We ran PBE+rVV10L on VWN₂ (Pmm2, orthorhombic) (ε_[001] = -0.8%, uniaxial) and found that its electronic DOS in a window of about ±0.2 eV centered on the Fermi energy is 0.477 states/eV per atom, its average Fermi velocity is 3.896 10⁵ m/s, its ΔE vs. the undeformed cell is 1.129 meV/atom and its tension-positive uniaxial stress is -4.749 GPa. We ran AM05 on CdPbAs2 (P-4m2) (at 2 GPa) (remark: doubtful) and found that its electronic DOS in a window of about ±0.2 eV centered on the Fermi energy is 0.130 states/eV per atom. Experiment gives Si0.5Ge0.5 (diamond-type random alloy, Fd-3m) a highest zone-centre phonon of 490 cm⁻¹ (film, 300 K, Raman scattering). When wurtzite Si₀.₅Ge₀.₅ (ε_[11-20] = -3%, uniaxial) is calculated with vdW-DF-C09 (remark: without LO-TO splitting), the ω_max(Γ) is 417 1/cm. When ordered Hf₀.₂₅Zr₀.₅Ti₀.₂₅O₂ (I-4, tetragonal) (ε_[110] = +1%, uniaxial) is calculated with PBEsol, the ΔE vs. the undeformed cell is -0.122 meV/atom and the tension-positive uniaxial stress is -0.287 GPa. When CaMgF2I2 (R-3m) (on the lattice of CaCdF2I2) is calculated with PBE, the avg. NN distance rNN is 2.362 Å and the avg. NN distance at the Mg site (2 neighbors) is 2.603 Å. In the lab, unstrained La3In (Pm-3m) shows a volume of 32.88 Å³/atom (diffraction). We ran vdW-DF on La₃In (P6₃/mmc, hexagonal) ((10-10)-plane biaxial strain: -2.4%) and found that its average volume per atom is 34.2 A^3/atom. We ran MACE-MPA-0 (machine-learned potential) on Cd8S4Se3Te (P3m1) and found that its elastic stiffness constant C44 is 11.78 GPa, its Poisson's ratio (Hill) is 0.357, its polycrystalline longitudinal elastic wave velocity vl is 3.493 km/s, its transverse acoustic velocity vT in polycrystalline form is 1.646 km/s and its θD^el is 179.6 K. In the lab, SnSe2 (CdI2 type (C6), P-3m1) shows a band gap of 1.0 eV (indirect). When SnSe2 (Ibam) is calculated with GW (G0W0@PBE), the theoretical bandgap energy is 1.91 eV. We ran GW (G0W0@PBE) on CsNbF₆ (R-3, rhombohedral) (ε_[0001] = -0.5%, uniaxial) and found that its theoretical min. direct gap is 9.695 eV. When RuNiSi₂ (P2₁, monoclinic) is calculated with vdW-DF-cx, the heat of formation is -0.62 eV atom⁻¹. We ran PET-OMat-S (machine-learned potential) on HfNbN₂ (P-6, hexagonal) and found that its average volume per atom is 12.2 A^3/atom. When Nb3MoS8 (Cm) (+2.4% biaxial strain in the (100) plane) is calculated with PBE, the theoretical bandgap energy is 0.00 eV. When ordered Ta₀.₅Nb₀.₅O₂ (P2₁/c, monoclinic) (ε = +3% along [100], all other strain components zero) is calculated with SevenNet-0 (machine-learned potential), the ΔE vs. the undeformed cell is 9.427 meV/atom and the tension-positive uniaxial stress is 8.076 GPa. We ran PBE on ordered ZnS₀.₆Se₀.₄ (R3m, rhombohedral) (ε_[1-100] = +2%, uniaxial) and found that its cell length a is 3.983 Å, its cell parameter along the c axis is 48.09 Å, its D_calc is 4.442 g/cc, its avg. NN distance rNN is 2.391 Å, its min. Zn–1NN distance is 2.355 Å and its longest Zn–X distance (X = first-shell neighbor) is 2.489 Å. As measured, Al (Fm-3m) at ambient pressure has a volume of 16.41 Å³/atom (diffraction). We ran optB88-vdW on dhcp Al (P6₃/mmc, hexagonal) (external pressure of 3 GPa) and found that its average volume per atom is 16.1 A^3/atom. When NbSiC2 (P3m1) (+2% biaxial strain in the (0001) plane, other dimensions held) is calculated with PET-MAD-S 1.6 (machine-learned potential), the ΔE vs. the undeformed cell is 12.55 meV/atom and the mean in-plane stress σ∥ (positive = tensile) is 7.957 GPa. We ran GFN1-xTB (tight binding) on ordered Ge₀.₇₅Si₀.₂₅ (R-3m, rhombohedral) ((0001)-plane biaxial strain: +0.5%) and found that its lowest optical phonon frequency at Γ (imaginary shown as negative) is 46.04 1/cm. In experiments on unstrained GaAs (F-43m), the band gap is 1.42 eV (300 K, bulk). We ran vdW-DF-cx on zinc blende GaAs (ε = +2% along [111], all other strain components zero) (remark: doubtful: the gap is so narrow that the bands may be crossed or inverted) and found that its theoretical min. direct gap is 0.038 eV. When ordered Sr₀.₅Ca₀.₅TiO₃ (Fm-3m, cubic) is calculated with HSE06, the theoretical min. direct gap is 3.374 eV. We ran AM05 on Co₃Ni₄Cu₃ (P3m1, trigonal) and found that its electronic DOS in a window of about ±0.2 eV centered on the Fermi energy is 0.943 states/eV per atom, its degree of spin polarisation around EF is -57.33 % and its maximum local spin moment is 1.705 Bohr magnetons. As measured, unstrained ZrO2 (monoclinic, P21/c) has a smallest direct gap of 5.3 eV (electron energy loss spectroscopy). When polar orthorhombic ZrO₂ ((001)-plane biaxial strain: -3%) is calculated with WC, the theoretical min. direct gap is 3.738 eV. When BaPb₂Sn₃O₉ (P4/mmm, tetragonal) is calculated with MACE-MPA-0 (machine-learned potential), the heat of formation is -1.78 eV atom⁻¹. We ran PBE on CaPbF4 (P4/mmm) and found that its θD^el is 298.4 K. When ordered Sn₀.₅Ge₀.₅Se₀.₂₅Te₀.₇₅ (Cm, monoclinic) is calculated with HSE06@PBE, the theoretical min. direct gap is 0.700 eV. When SrPbTi₂O₆ (I-42m, tetragonal) is calculated with PBE+U (remark: doubtful), the orientationally averaged effective hole mass (harmonic average) is 1.527 m_0. When ordered Na₀.₅Li₀.₅MnS₂ (Pm, monoclinic) is calculated with PBE, the magnetic moment per atom is 1.00 Bohr magnetons per atom. We ran PBE on MnCoAs₆P₂ (P-31c, trigonal) and found that its heat of formation is -0.07 eV atom⁻¹. We ran AM05 on Sr2TiRuO6 (P4/mmm) (at 2 GPa) (remark: doubtful) and found that its magnetic moment per atom is 0.00 Bohr magnetons per atom. We ran PBE on ordered Hf₀.₅Zr₀.₅ (P-6m2, hexagonal) (remark: doubtful) and found that its average Fermi velocity is 3.109 10⁵ m/s. When Mg4SSeTe2 (Aem2) is calculated with LDA, the CBM effective mass is 0.17 m_0. We ran r2SCAN on NaLaHf2O6 (I-42m) (+2% biaxial strain in the (110) plane, other dimensions held) and found that its orientationally averaged effective hole mass (harmonic average) is 1.316 m_0 and its mean in-plane stress σ∥ (positive = tensile) is 8.072 GPa. We ran LDA on ScSb3Se4Te2 (R3m) (+2% uniaxial strain along [0001]) (remark: doubtful: the gap is so narrow that the bands may be inverted) and found that its CBM effective mass is 0.15 m_0.